Computed values

compound & space group & case & functional & result & observed \\
\hline
La3Pt3In2Ga & Amm2, no. 38 & - & PET-MAD-S 1.6 (machine-learned potential) & volume 23.2 Å³ per atom & - \\
Al3AsSb2 (010) surface & Imm2, no. 44 & thickness t = 6.3 Å & PBE0@PBE & calculated smallest direct gap 1.518 eV & - \\
ordered Sc0.5In0.5N (11-20) surface & P3m1, no. 156 & thickness t = 3.5 Å & HSEsol & calculated band gap 2.52 eV & - \\
B6P5As & Cm & - & r2SCAN & energy of formation -0.42 eV per atom & - \\
CsRbFCl & P4mm, no. 99 & - & HSE03 & calculated band gap 5.97 eV & - \\
GeSb2Se4 & R-3m & neutral Ge vacancy, 28-atom cell & r²SCAN+rVV10 & density of states within about 0.4 eV of the Fermi level 0.349 states/eV per atom & - \\
CoSe (cobalt(II) selenide) & P4/nmm, no. 129 & freestanding sheet, 1-layer-thick film & PBE+D3(BJ) & mean distance to the nearest neighbour 2.309 Å; height between the outermost atoms 2.916 Å; lattice constant a 3.580 Å & - \\
ThCd2 & - & (11-20)-oriented slab, approximately 8 Å thick, with La on the outermost Th sites & r2SCAN & calculated band gap 0.00 eV & - \\
SrTiO3 (STO) & R3m, no. 160 & - & PBEsol & mean electronic relative permittivity 6.254; long-wavelength refractive index (mean over directions) 2.501 & SrTiO3 (cubic perovskite, Pm-3m): electronic permittivity = 5.1 (single crystal, ellipsometry), refractive index = 2.38 (at 633 nm, 298 K) \\
AgSbTeSe & I-4m2, no. 119 & - & r2SCAN & energy of formation -0.08 eV per atom & - \\
Al2PAs & P-4m2 & neutral P vacancy, 32-atom cell & PBEsol & mean outward shift of the defect site's first shell of neighbours -0.208 Å; largest shift of a host atom 0.239 Å & - \\
L11 CoPt & R-3m & (11-20) surface, 6.7 Å film & PBEsol & surface energy 2.40 J/m² & - \\